With MS-B86bl, we obtain for Ge1 K2 Mg1 S1 Se3 (Cm, No. 8) a directionally averaged hole effective mass (harmonic mean) of 0.948 m₀ and an excess enthalpy over a mechanical mixture of I4̄2m K₂MgGeSe₄ and I4̄2m K₂MgGeS₄ of 2.492 meV/atom.
Calculations on ferroelectric orthorhombic ZrO₂ with SevenNet-l3i5 (machine-learned potential) yield an atomic volume of 11.8 Å³ per atom. Experimentally, it has a volume of 11.28 Å³/atom (diffraction).
With r2SCAN+rVV10, we obtain for Au1 Nb1 Ti1 (P4/nmm, No. 129) an electronic density of states near the Fermi level (within about 0.2 eV) of 0.857 states/eV per atom.
Calculations on Mo1 Te4 V1 (P6̄m2, No. 187) (-3% [11̄00] uniaxial strain) with HSE yield a calculated bandgap energy of 0.46 eV.
With GGA-PBEsol, we obtain for Al2 In1 N5 Sc2 (C2/m, No. 12) (biaxially strained by +1% in the (001) plane) a wavenumber of the lowest-lying optical phonon at the Brillouin zone centre (negative if imaginary) of 137.4 cm-1, an average high-frequency dielectric constant of 7.922 and a directionally averaged long-wavelength refractive index of 2.814.
Calculations on Ge2 Mo3 Si1 V3 (P6̄2m, No. 189) with HSE12s yield an electronic density of states near the Fermi level (within about 0.2 eV) of 0.264 states/eV per atom.
Calculations on Pt2Mo-type MoNi₂ (biaxially strained by -3% in the (001) plane) with PET-OMAD-S (machine-learned potential) yield an energy relative to the unstrained structure of 32.17 meV/atom and an average in-plane stress (σxx + σyy)/2 (tensile > 0) of -14.39 GPa.
With GGA-PBEsol, we obtain for Ge3 Si11 (R3m, No. 160) (+1.6% [11̄00] uniaxial strain) a wavenumber of the lowest-lying optical phonon at the Brillouin zone centre (negative if imaginary) of 51.57 cm-1.